First-principles data

Crystal & Space group & Case & Method & Result & experimental value \\
\hline
Eu$_5$Cr$_2$O$_{12}$ & C2/m & 151Eu Mössbauer effect & r²SCAN & average Mössbauer isomer shift (IS) referenced to EuF$_3$ 1.4 mm/s & - \\
Na$_2$MnZr$_2$Se$_6$ & C2/m & - & HSE & computed bandgap energy 1.64 eV & - \\
V$_2$IrC & R-3m & - & r²SCAN & D(E$_F$) with spin-orbit interaction 0.73 per eV per atom; atomisation energy per atom including spin-orbit effects 6.42 eV atom⁻¹ & - \\
Li$_4$PbTiO$_6$ & C2 & - & HSE & computed bandgap energy 3.74 eV & - \\
AuGeTeO6 & C2/c & - & r²SCAN & K$_0$ 114 GPa & - \\
alpha-MnTe & - & - & HSE & computed bandgap energy 1.35 eV & band gap 1.27 eV \\
Zr$_5$Fe$_4$Cu & P4/mmm & - & r²SCAN & cell volume per atom 16.8 Å^3/atom & - \\
Cs$_3$Sn$_2$Br$_7$ & I4/mmm & - & HSE & computed bandgap energy 1.30 eV & - \\
double perovskite La$_2$MnTiO$_6$ & - & - & r2SCAN+U shifted to the HSE06 gap & threshold energy for direct absorption of 1 per micrometer 3.42 eV; computed absorption edge offset above E$_g$ 0.18 eV; threshold energy for direct absorption of 10 per micrometer 3.62 eV; linear absorption coefficient (direct transitions, 589 nm) 0.00 per μm; photovoltaic efficiency limit of a 0.5 μm film from direct optical transitions 1.6 % & - \\
C$_{14}$H$_{12}$N$_2$O$_2$ & Pc & - & r2SCAN+rVV10 & formation energy per atom -0.12 eV atom⁻¹ & - \\
C16H13ClFN3O2S & P-1 & - & r2SCAN+rVV10 & average Bader volume per C atom 9.9 Å3; average Bader volume per H atom 6.3 Å3; average Bader volume per O atom 18.0 Å3; average Bader volume per N atom 14.3 Å3; average Bader volume per S atom 5.3 Å3; average Bader volume per Cl atom 28.0 Å3 & - \\
CuAlCr$_4$Te$_8$ & F-43m & - & r2SCAN+rVV10 & elastic modulus c$_{11}$ 94.0 GPa; elastic modulus c$_{12}$ 45.7 GPa; elastic modulus c$_{44}$ 33.3 GPa & - \\
Ag$_3$AsSe$_4$ & I-42m & - & r2SCAN+rVV10 & reflectance dip wavelength 700 nm; reflectivity at the dip wavelength 21 % & - \\
Sr$_3$Sn$_2$S$_7$ & Pbam & - & r²SCAN & average Bader charge of Sr 1.56 e; average Bader charge of Sn 1.58 e; average Bader charge of S -1.12 e & - \\
LiTi2CoIr2Al2 & P-4m2 & - & r²SCAN & maximum aluminum nuclear quadrupole resonance (NQR) frequency 0.187 MHz & - \\
KMg$_3$(CO$_3$)$_4$ & R32 & - & r²SCAN & DOS at E$_F$ 0.35 per eV per atom & - \\